DFT results

compound	symmetry	measured	method	remark	highest optical phonon frequency at Γ [1/cm]
RbAgF2	R-3m	-	vdW-DF2	without LO-TO splitting	439
pyrite-type SnO2	Pa-3	SnO2 (P42/mnm): highest zone-centre phonon = 781 cm⁻¹ (Raman)	GGA-PBEsol	without LO-TO splitting	630